Computed values

Q: What does RPBE give for O8Ti3Zr in Cmmm (shear strain of +3% between the [100] and [010] directions)?
A: The directionally averaged hole effective mass (harmonic mean) is 3.129 m_0, the E(ε) − E(0) is 1.190 meV atom⁻¹ and the shear stress τ is 1.192 GPa.

Task: estimate the PBEsol result for dhcp Co.
Answer: mean density of states in a window of roughly ±0.2 eV centred on EF 0.886 states/eV per atom, average Fermi velocity 3.320 10⁵ m/s, near-EF spin polarization -62.93 % and largest local spin magnetic moment μ_spin 1.683 μ_B
When Co (phase not stated) is measured, the ordered moment is 1.71 μB (for Co, net of 3d and 4s parts, neutron diffraction).

Task: estimate the PBEsol result for AlNi in R-3m (+4.5% (0001) biaxial strain, out-of-plane dimension fixed).
Answer: average nearest-neighbor distance ⟨dNN⟩ 2.526 Å, shortest bond length from Al to its first coordination sphere 2.526 Å and first-shell Al bond distance (max.) 2.823 Å

Q: What does PBEsol give for ZrTi3Si4 in Pm (-3.6% uniaxial strain along [100], other dimensions held)?
A: The average nearest-neighbor distance ⟨dNN⟩ is 2.461 Å, the shortest bond length from Ti to its first coordination sphere is 2.502 Å and the first-shell Ti bond distance (max.) is 2.783 Å.

Q: What does LDA give for WO2 in Fm-3m?
A: The average volume per atom is 9.6 Å^3/atom.
As measured, WO2 (P21/c) has a volume of 11.09 Å³/atom (diffraction).

Task: estimate the PBEsol result for wurtzite SZn in P63mc (wurtzite starting geometry).
Answer: average volume per atom 19.2 Å^3/atom
Experimentally, it has a volume of 19.81 Å³/atom (diffraction).

Task: estimate the PBE+D3(BJ) result for W3MoTeSe7 in Pm (-1.5% biaxial strain in the (001) plane).
Answer: average volume per atom 20.6 Å^3/atom

Q: What does PBE+D3(BJ) give for CuCl in P4/nmm?
A: The theoretical direct gap Eg,dir is 0.945 eV.
In experiments on CuCl (F-43m), the band gap is 3.31 eV.

Task: estimate the PBE result for Bi5FeK6 in Pmmn.
Answer: magnetization M 0.25 μ_B/atom

Q: What does LDA give for InPbTe in R-3m (at 6 gigapascals) (remark: doubtful: it relaxed to a cell whose proportions differ from the given one's by over 8%)?
A: The average volume per atom is 30.8 Å^3/atom.

Q: What does PET-OMat-S (machine-learned potential) give for AlGaN2 in P3m1 (-2.25% [0001] uniaxial strain, lateral dimensions fixed) (remark: without LO-TO splitting)?
A: The highest Γ-point phonon frequency is 715 cm-1.

Q: What does PBEsol give for Fe2Si3 in P-4c2 (+2.25% (001) biaxial strain)?
A: The average volume per atom is 12.0 Å^3/atom.

Task: estimate the PBEsol result for Ga3Ta2 in P4/m.
Answer: a-axis lattice constant 6.309 Å, unit-cell parameter c 3.982 Å, volumetric mass density 11.96 g/cm^3 and average nearest-neighbor distance ⟨dNN⟩ 2.631 Å

Q: What does rev-vdW-DF2 give for ScBN2 in P3m1?
A: The average volume per atom is 10.4 Å^3/atom.

Task: estimate the PBEsol result for Al3Ga2InP6 in Cm (+1.6% uniaxial deformation along [001]).
Answer: average volume per atom 21.2 Å^3/atom

Q: What does PBEsol give for Al3As2P in P3m1?
A: The C13 is 40.65 GPa, the C33 is 149.3 GPa and the C44 is 36.52 GPa.

Q: What does PBE+D3 give for Bi2O2Se in R-3m?
A: The average volume per atom is 20.7 Å^3/atom.
When Bi2O2Se (I4/mmm) is measured, the volume is 18.49 Å³/atom (diffraction).

Q: What does PBE give for Sr2BiNbS6 in P4/mmm?
A: The ΔHf is -0.95 eV atom⁻¹.

Task: estimate the LDA result for 211 MAX phase AlCZr2.
Answer: mean density of states in a window of roughly ±0.2 eV centred on EF 0.335 states/eV per atom

Task: estimate the PBE result for O9SeTe2 in P-3m1 (remark: doubtful).
Answer: mean density of states in a window of roughly ±0.4 eV centred on EF 0.371 states/eV per atom

Task: estimate the PBE result for O5SnW in Pm (at 20 gigapascals).
Answer: volume strain εV -14.35 %

Task: estimate the PBE result for GePdPt3Si3 in Pm (-2.4% uniaxial deformation along [010]).
Answer: mean density of states in a window of roughly ±0.2 eV centred on EF 0.246 states/eV per atom

Q: What does LDA give for L12 AuAg3 in Pm-3m (on the lattice of MgAg3)?
A: The mean density of states in a window of roughly ±0.2 eV centred on EF is 0.251 states/eV per atom.

Task: estimate the PET-OMat-S (machine-learned potential) result for AlAsGa2N2 in P3m1.
Answer: lowest zone-center optical phonon frequency (negative if imaginary) 86.85 cm-1

Q: What does optB88-vdW give for 2H-MoTe2?
A: The theoretical Eg is 0.71 eV.
Experiment gives it a band gap of 1.0 eV (2H).

Task: estimate the MS2 result for rock salt CrN (remark: not the ground state).
Answer: magnetization M 1.39 μ_B/atom

Task: estimate the PBE result for FeSi in P63/mmc (wurtzite starting geometry).
Answer: mean density of states in a window of roughly ±0.2 eV centred on EF 1.023 states/eV per atom, average Fermi velocity 2.780 10⁵ m/s, near-EF spin polarization -52.90 %, largest local spin magnetic moment μ_spin 1.592 μ_B and structural energy difference relative to the P213 form 737.1 meV atom⁻¹

Task: estimate the r2SCAN result for O6Sn2Sr2V in Cmce.
Answer: largest local spin magnetic moment μ_spin 0.860 μ_B

Q: What does PBE give for TiMoAl in P3m1 (remark: without LO-TO splitting)?
A: The highest Γ-point phonon frequency is 312 cm-1.

Task: estimate the PBEsol result for WMoC in P3m1 (-1.5% uniaxial strain along [1-100]).
Answer: mean transverse strain ε_trans 0.382 %

Task: estimate the PBE+U result for Gd3Ge2Si3 in P-62c.
Answer: a-axis lattice constant 6.746 Å and unit-cell parameter c 8.566 Å

Task: estimate the GW (G₀W₀@PBEsol) result for BC2N in P2221 (-2.4% biaxial strain in the (010) plane, other dimensions held).
Answer: theoretical Eg 3.56 eV
When unstrained BC2N (phase not stated) is measured, the band gap is 2.0 eV.